Calculated properties

Experimentally, O2Si (P3221) has a highest zone-centre phonon of 1157 cm⁻¹ (1.5 K, infrared reflectivity fit). Calculations on alpha-quartz O₂Si (P3₂21, no. 154) with DFT (r2SCAN) yield a pressure coefficient dν/dP of the highest optical mode at Γ of -3.36 cm⁻¹ per GPa, a Grüneisen constant of the highest-wavenumber vibration at the Brillouin zone centre of -0.11, a dω/dP of the highest Raman-active mode of -3.36 cm⁻¹ per GPa, a min. mode Gruneisen parameter at Γ (wavenumbers over 50 cm⁻¹) of -0.52, a bulk modulus from hydrostatic compression of 39 GPa and a highest zone-centre vibrational wavenumber excluding the longitudinal-optical (LO) shift of 1163 cm-1.